Simulation summary

Calculations on Zn substituting for Au in Ni2AuSn4 (space group R-3m) (1 in 4) with r²SCAN+SOC yield a density of states within about 0.4 eV of the Fermi energy of 0.364 states/eV per atom.
Calculations on a neutral vacant scandium site (Va<sub>Sc</sub>) (4-fold site) in Sc<sub>2</sub>Ba<sub>2</sub>O<sub>5</sub> (space group Ima2) (36-atom supercell) with PBEsol yield a total spin moment per cell of 3 μ_B and a largest single-site spin moment (m<sub>max</sub>) of 0.564 μ_B.
With PBEsol, we obtain for a film, in (100) orientation, of AlZnCa (roughly 9 angstroms thick, using the ordered phase's crystallographic axes, outermost aluminum atoms replaced by gallium) a ⟨d<sub>NN</sub>⟩ of 2.777 angstrom, a thickness between the outermost atoms of 7.041 angstrom and a substituent–host nearest-neighbor distance in the film of 2.602 angstrom.
With BEEF-vdW, we obtain for SnGa<sub>2</sub>Y<sub>3</sub>Ge (space group Cm) a density of states within about 0.4 eV of the Fermi energy of 0.583 states/eV per atom.
As measured, V2O5 (Pmmn) has a band gap of 2.3 eV. Calculations on α-divanadium pentoxide (space group Pmmn) with DD-RSH-CAM yield a theoretical largest E<sub>g</sub> near the Fermi energy of 4.726 eV and a theoretical ε(lowest unoccupied) − ε(highest occupied) of 4.726 eV.
With mBEEF, we obtain for the (010) surface of wolframite-type ScNbO4 (space group P2/c) (17.0 Å film) an ionization potential of 7.47 eV.
Calculations on Sc6GeTe5 (space group C2/m) with MS0 yield a theoretical band gap of 0.00 eV.
With HSE06+D3(BJ), we obtain for a freestanding sheet of VHf<sub>2</sub>Se<sub>3</sub>Te<sub>3</sub> (space group Cm) (2-layer) a net magnetization of 0.17 μB per atom.
Calculations on Ce2O2S (space group P-3m1) with HSE12s yield a net magnetization of 0.40 μB per atom.
Calculations on CuPt<sub>3</sub>Mn(110) surface (space group Cmcm) (t<sub>film</sub> = 7.6 Å) with HSE12s (remark: not the ground state; doubtful: it includes the strain energy of another functional's geometry) yield a surface energy σ of 1.89 J/m².
In the lab, Fe0.75Pt0.25 (Pm-3m) shows a saturation moment per atom of 2.15 μB. Calculations on PtFe<sub>3</sub> (space group R-3m) with r2SCAN yield a net magnetization of 2.27 μB per atom.
With vdW-DF-cx, we obtain for a neutral vacant boron site (Va<sub>B</sub>) (4-fold site) in IrB<sub>3</sub> (space group P-6m2) (72-atom supercell) a density of states within about 0.4 eV of the Fermi energy of 0.446 states/eV per atom.
Calculations on zinc fluorotitanate(11-20) surface (space group R-3) (t<sub>film</sub> = 13.3 Å) with HSE06 yield an ionization potential of 10.23 eV.
Calculations on BiIn<sub>2</sub>Pd<sub>8</sub> (space group P4/mmm) with AM05 yield a density of states within about 0.4 eV of the Fermi energy of 0.449 states/eV per atom.
Calculations on AgTl3Te2 (space group P21/c) with sX-LDA yield a theoretical band gap of 0.73 eV.
With PBEsol, we obtain for copper substituting for magnesium (Cu<sub>Mg</sub>) in SnIn<sub>9</sub>Mg<sub>2</sub> (space group P4/mmm) (1 out of 4) an avg. dopant–NN distance (12 neighbors) of 3.254 angstrom and a change in average atomic volume of -0.837 %.
Calculations on Sc<sub>6</sub>Se<sub>5</sub>S(010) surface (space group C2/m) (t<sub>film</sub> = 17.1 Å) with LDA yield a work function Φ of 3.37 eV.
Calculations on Rh<sub>4</sub>Ir(10-11) surface (space group R-3m) (t<sub>film</sub> = 4.6 Å) with PBEsol yield a surface energy σ of 2.86 J/m².
With r2SCAN, we obtain for cesium substituting for barium (Cs<sub>Ba</sub>) (next to 8 Ba, 4 Ca and 2 Sr) in CaSrBa<sub>2</sub> (space group P4mm) (1 out of 16) a substitution energy of 0.74 eV.
With HSE06, we obtain for molybdenum substituting for manganese (Mo<sub>Mn</sub>) in MnW<sub>2</sub>Ti (space group F-43m) (1 out of 8) a density of states within about 0.4 eV of the Fermi energy of 0.617 states/eV per atom.
Calculations on Mg8S6TeSe (space group I-42m) with r²SCAN+rVV10 yield an atomic volume of 24.0 Å³/atom.
Calculations on a neutral vacant nitrogen site (Va<sub>N</sub>) in α-Y<sub>2</sub>NCl<sub>3</sub> (24-atom cell, chemical potentials of the pure elements) with PBEsol yield a formation enthalpy of 4.73 eV.
Calculations on Mn<sub>2</sub>Li<sub>4</sub>Br<sub>7</sub>Cl (space group Imm2) (two widely spaced dopants) with PBEsol+DMFT yield a highest long-lived on-site d-electron moment in the paramagnetic (PM) phase of 4.871 μ_B and a largest instantaneous d-shell magnetic moment of 4.883 μ_B.
Calculations on IrSr<sub>2</sub>Ge(110) surface (space group Amm2) (t<sub>film</sub> = 9.5 Å) with vdW-DF2 (remark: doubtful: it includes the strain energy of another functional's geometry) yield a surface energy σ of 0.60 J/m².